First-principles data

KCd₂Zn₂As₃(112̄0) (R3̄m), 10.5 Å thick by r²SCAN => calculated smallest direct gap 0.618 eV
Y₂ScInN₄(100) (Pmm2), 11.9 Å thick by HSEsol => calculated smallest direct gap 2.218 eV
shcherbinaite (V₂O₅), (100) surface plane, 7.1 Å thick by HISS => calculated smallest direct gap 4.289 eV; vs experimental value: bulk V2O5 (Pmmn): smallest direct gap = 2.3 eV (powder, diffuse reflectance)
Li₂CaI₄(110) (C2/m), 13.0 Å thick by LAK => calculated smallest direct gap 4.330 eV
RbSbF₃Br(010) (P1̄), 13.6 Å thick by HSE06 => calculated smallest direct gap 4.945 eV
Cd₂ZnS₃(101̄0) (P6₃mc), 10.4 Å thick by HSE12 => calculated smallest direct gap 2.913 eV
BaSrCdPBi(100) (Cmc2₁), 4.6 Å thick by vdW-DF-cx => calculated smallest direct gap 0.483 eV
Ba2AuN2 (C2/c), (010) surface, 4.3 Å film by HSE06 => calculated smallest direct gap 0.189 eV
Pb₃SnSe₄(100) (I4/mmm), 6.1 Å thick by HSE06 => calculated smallest direct gap 1.667 eV
HfO2 (Pca21) by r²SCAN => calculated smallest direct gap 5.165 eV; vs experimental value: HfO2 (monoclinic, P21/c): smallest direct gap = 5.61 eV (powder, 300 K, diffuse reflectance)
LiAuH2 (R-3m), (11-20) surface, 7.8 Å film by HSE12 (remark: doubtful: the k-points may have missed a band edge, or a crossing of bands) => calculated smallest direct gap 2.541 eV
In₄Se₃S (Pm), nanosheet, 2-layer slab by HSE06+D3 => calculated smallest direct gap 1.976 eV